Simulation summary

formula, symmetry, system, theory, remark, result, measured
ordered Hf0.75Zr0.25NbN2, "P-6m2, #187", -, WC, -, N(E) within ~0.4 eV of E_F 0.361 states/eV per atom, -
ordered W0.5Mo0.5S2, -, atomically thin sheet, revPBE, -, ΔH_f -0.85 eV atom⁻¹, -
YScCo4B4, P4/mmm, "neutral Y-on-Co antisite, 40-atom cell", DFT (PBE), -, mean radial displacement of the defect's first coordination shell (positive outward) 0.362 Å; largest host-atom relaxation distance 0.438 Å, -
FeCoNi4B6, "Cm, #8", -, DFT (PBE), -, average distance between Co and its 7 nearest neighbours 2.130 Å; average distance between Fe and its 7 nearest neighbours 2.131 Å, -
FeOCl, "Pmmn, #59", -, DFT (LDA), not the ground state, magnetic moment per atom 1.22 μ_B/atom, -
Lu2Co5RuB4, "Cmmm, #65", -, MACE-MPA-0 (machine-learned potential), -, ΔH_f -0.52 eV atom⁻¹, -
HfZrN2Cl2, R3m, "sheet, 1 layer", DFT (LDA), -, ionisation energy 6.92 eV, -
Ti2MoIrSi4, Pm, -, DFT (r2SCAN), "doubtful: the average over energy may be far from the value at the Fermi level itself, and can even change the other way", N(E) within ~0.4 eV of E_F 0.535 states/eV per atom, -
ordered WSe0.5Te1.5, "C2/m, #12", "atomically thin sheet, 1 layer", GLLB-SC, -, electron effective mass 0.37 m0, -
AgAl, "R-3m, #166", "(0001) surface, 9.0 Å film", EAM (force field), -, surface energy γ 0.81 J/m^2, -
VNbO4, "Imm2, #44", "(100) surface, 8.0 Å film", r²SCAN+rVV10, doubtful: it includes the strain energy of another functional's geometry, surface energy γ 0.66 J/m^2, -
4H-Ge, -, "(0001) surface, 13.1 Å film, hydrogen-capped", DFT (PBE), -, ionisation energy 4.21 eV, -
ordered W0.5Mo0.5S1.75Te0.25, "P3m1, #156", "N on the S site (site 5 of 7), 1 in 21", r²SCAN+D3(BJ), -, theoretical HOMO-LUMO gap 0.000 eV, -
GaAl2P3, "Imm2, #44", "(100) surface, 7.7 Å film", DFT (PBEsol), -, theoretical direct band gap 1.497 eV, -
LiIn3, Pm-3m, "Ge substituting for In, 1 in 24", DFT (r2SCAN), -, N(E) within ~0.4 eV of E_F 0.353 states/eV per atom, -
tetragonal perovskite BaTiO3, -, -, DFT (PBEsol), -, a 3.968 Å; ρ 6.045 g cm⁻³; mean NN distance 2.089 Å; average distance between Ba and its 8 nearest neighbours 2.798 Å, "a = 3.992, c = 4.038 Å (tetragonal perovskite, 300 K, high-resolution XRD), density 5.9 g/cm³"
GaAlNAs, P3m1, "(11-20) surface, 7.2 Å film", DFT (PBE), -, theoretical band gap 0.49 eV, -
Au, -, "(001) surface, 4.1 Å film", DFT (PBEsol), -, surface energy γ 1.25 J/m^2, Au (Fm-3m): mean surface energy 1.39 J/m² (polycrystal)
MnFe3, Cmmm, -, DFT (PBEsol), without LO-TO splitting, highest optical phonon frequency at Γ 334 cm^-1, -
TiVO4, "Pnc2, #30", -, DFT (r2SCAN), -, ΔH_f -2.98 eV atom⁻¹, -
Cd2V2O7, C2/m, "(110) surface, 5.4 Å film", rSCAN, -, ionisation energy 7.68 eV, -
ordered Ge1.5Si1.5N4, "P-6, #174", -, PBE+D3(BJ), -, theoretical widest band gap in the vicinity of the Fermi level 3.285 eV; theoretical HOMO-LUMO gap 3.285 eV, -
Ni3RuSi8, "Pm-3m, #221", -, DFT (r2SCAN), doubtful: it includes the strain energy of another functional's geometry, excess enthalpy over a mechanical mixture of Fm-3m NiSi2 and Fm-3m RuSi2 -64.40 meV/atom, -
ordered Mg0.5Zn0.5O, "R-3m, #166", "(11-20) surface, 9.1 Å film", rSCAN, -, ionisation energy 5.13 eV, -
AuZnGa, "P-62m, #189", "(10-10) surface, 18.8 Å film", DFT (PBEsol), -, N(E) within ~0.2 eV of E_F 0.344 states/eV per atom, -
ordered PbSe0.5S0.5, "P4/mmm, #123", -, WC, doubtful: it includes the strain energy of another functional's geometry, excess enthalpy over a mechanical mixture of Fm-3m PbS and Fm-3m PbSe 13.04 meV/atom, -
15R-SiC, -, "P on the C site (site 1 of 5), 1 in 20", DFT (PBE), doubtful: it includes the strain energy of another functional's geometry, substitution energy E_sub 2.56 eV, -
AuAlTe2, "R3m, #160", -, DFT (PBEsol), -, a 4.464 Å; length of lattice vector c 20.98 Å, -
ordered Sc0.5In0.5N, "Pmmn, #59", -, DFT (PBE), -, isotropic aggregate V_S 4.056 km/s; θ_D^el 581.1 K, -
alpha-PbO2-type TiO2, -, "Ga on the Ti site, 12.5% Ga", PBEsol+U, -, net spin magnetization integrated over the cell 0.990 μB; maximum local spin moment 0.193 μB, -
TlGeF3, -, "Cd on the Tl site in a sheet, 1 in 4", DFT (PBEsol), doubtful, conduction band minimum below the vacuum level 3.52 eV, -
AuCuSn8, C222, "(100) surface, 13.3 Å film", DFT (r2SCAN), doubtful, N(E) within ~0.2 eV of E_F 0.430 states/eV per atom, -